{"formula": "AsHfPTi", "sg": "P6₃mc", "case": "neutral Tiᵢ, cell size N_atoms = 32", "xc": "HSE06", "electronic density of states near the Fermi level (within about 0.4 eV) [states/eV per atom]": 0.260}
{"formula": "BaMnP₂Rh", "sg": "I4̄m2", "case": "(100) face, film 3.9 angstroms in thickness", "xc": "HISS", "electronic density of states near the Fermi level (within about 0.2 eV) [states/eV per atom]": 0.151, "spin polarization near the Fermi level [%]": 9.52, "largest atomic spin magnetic moment [Bohr magnetons]": 4.026}
{"formula": "GeS₄Sc₅", "sg": "I4/m", "xc": "PBEsol", "formation energy from the elements [eV atom⁻¹]": -1.8}
{"formula": "NTi₃", "sg": "P6₃22", "xc": "PBEsol+DMFT", "maximum long-time d-shell magnetic moment in the paramagnetic phase [Bohr magnetons]": 0.104, "largest instantaneous d-electron local moment [Bohr magnetons]": 1.597}
{"formula": "PdNi3Au3In3", "sg": "P3m1", "case": "neutral Au vacancy (next to 3 Au, 3 In and 5 Ni), 30-atom cell, from the pure elements", "xc": "r2SCAN", "energy of formation [eV]": 1.7}
{"formula": "HfSn2SiO8", "sg": "I-4m2", "case": "neutral Hf vacancy, 48-atom cell", "xc": "vdW-DF-cx", "calculated largest gap near E_F [eV]": 1.924, "calculated electronic gap between occupied and empty levels [eV]": 0.000}
{"formula": "Br₂K₂ORb₂", "sg": "I4/mmm", "xc": "HISS", "electron effective mass [m_e]": 0.42}
{"formula": "HfNZr₂", "sg": "R3̄m", "case": "(112̄0) face, film 9.6 angstroms in thickness", "xc": "LDA", "remark": "doubtful: it includes the strain energy of another functional's geometry", "surface energy per unit area [J/m2]": 2.2}
{"formula": "Ge₃Sn₂", "sg": "C2", "case": "In_{Sn} (next to 2 Ge and 2 Sn), 1 of 12 replaced", "xc": "r2SCAN", "substitutional energy [eV]": 0.3}
{"formula": "Ni₂Sn₃", "case": "(0001)-oriented film, ~12 Å thick, outermost Sn replaced by In", "xc": "HSE06", "remark": "doubtful", "electronic density of states near the Fermi level (within about 0.2 eV) [states/eV per atom]": 0.360}
{"formula": "GeLi₈O₈Sn", "sg": "Amm2", "xc": "r2SCAN+D3(BJ)", "remark": "doubtful: it includes the strain energy of another functional's geometry", "formation energy from the elements [eV atom⁻¹]": -2.2}
{"formula": "double perovskite Ca₂FeO₆Os", "xc": "HSE06", "remark": "doubtful: the run may have ended in a false, metastable or unconverged electronic or spin state", "calculated VBM–CBM gap [eV]": 1.1, "experimental value": "band gap = 1.2 eV"}
{"formula": "SiTi₂", "sg": "P6₃/mmc", "case": "(101̄0) face, film 3.8 angstroms in thickness", "xc": "PET-MAD-S 1.6+D3(BJ) (machine-learned potential)", "surface energy per unit area [J/m2]": 2.6}
{"formula": "Ga₂N₇Sc₅", "sg": "C2/m", "xc": "HSE06", "shortest nearest-neighbor distance [angstrom]": 2.084}
{"formula": "BaNb₄O₆", "sg": "P4/mmm", "case": "Pb_{Nb} (5-fold site), with 6.25% lead", "xc": "r2SCAN+SOC", "electronic density of states near the Fermi level (within about 0.4 eV) [states/eV per atom]": 0.216}
{"formula": "Si7C3Ge4", "sg": "Cm", "case": "neutral Ge-on-Si antisite (site 3 of 7), 42-atom cell", "xc": "r2SCAN+SOC", "electronic density of states near the Fermi level (within about 0.4 eV) [states/eV per atom]": 0.073}
{"formula": "MnNbSe₄V", "sg": "P1", "case": "Te_{Se} (next to 1 Mn, 1 Nb and 2 V), 1 of 16 replaced", "xc": "r2SCAN", "remark": "doubtful: the cells may differ in a second way, such as a distortion that only some of them made, so their differences needn't come from the stated change", "substitutional energy [eV]": 0.5}
{"formula": "Al₃NbNi₂", "sg": "P4/mmm", "case": "neutral V_{Nb}, cell size N_atoms = 24", "xc": "HSE06", "electronic density of states near the Fermi level (within about 0.4 eV) [states/eV per atom]": 0.313}
{"formula": "TaIrSi", "sg": "Pnma", "case": "(001) surface, 10.9 Å film", "xc": "HSE12s", "remark": "doubtful: it includes the strain energy of another functional's geometry", "surface energy per unit area [J/m2]": 3.4}
{"formula": "CsI₂Li", "sg": "P4/nmm", "case": "(100) face, film 11.0 angstroms in thickness", "xc": "HISS", "calculated VBM–CBM gap [eV]": 5.2}
{"formula": "Cu₃La₂PdZn₄", "sg": "P4̄m2", "xc": "HSE06", "remark": "doubtful: it relaxed to a cell whose proportions differ from the given one's by over 8%", "electronic density of states near the Fermi level (within about 0.4 eV) [states/eV per atom]": 0.532}
{"formula": "potassium chromium disulfide", "sg": "R3m", "case": "Ti_{Cr}, 1 of 7 replaced", "xc": "TM", "remark": "doubtful", "total spin magnetic moment of the cell [Bohr magnetons]": 17, "largest atomic spin magnetic moment [Bohr magnetons]": 2.936}
{"formula": "Pt₃U", "sg": "P6₃/mmc", "case": "(0001) face, film 5.0 angstroms in thickness", "xc": "PBEsol", "work function Φ [eV]": 4.6}
{"formula": "stishovite (silicon dioxide)", "sg": "P4₂/mnm", "case": "(001) face, film 9.4 angstroms in thickness", "xc": "BKS (force field)", "surface energy per unit area [J/m2]": 4.3, "experimental value": "SiO2 (amorphous): mean surface energy = 0.259 J/m² (296 K, surface enthalpy, dried precipitated silica gel, heat of solution calorimetry)"}